- CaCl2 (Fm-3m, cubic): PBE average volume per atom 25.6 Å^3/atom; vs observed: CaCl2 (Pnnm): volume 28.09 Å³/atom (diffraction)
- Ta2NbC3 (P-62c, hexagonal), on the lattice of Ta2NbN3: PET-OMat-S (machine-learned potential) Voigt–Reuss–Hill shear modulus 133.4 GPa, Hill-averaged Young's modulus 351.6 GPa, C11 445.7 GPa, C12 257.9 GPa, C13 205.1 GPa, C33 686.8 GPa
- Sr2CaWO6 (Fm-3m): PBEsol average volume per atom 14.0 Å^3/atom; vs observed: Sr2CaWO6 (P21/c): volume 13.84 Å³/atom (293 K, diffraction)
- NiAs-type PtSb: MACE-MPA-0 (machine-learned potential) average volume per atom 21.5 Å^3/atom; vs observed: volume 20.20 Å³/atom (diffraction)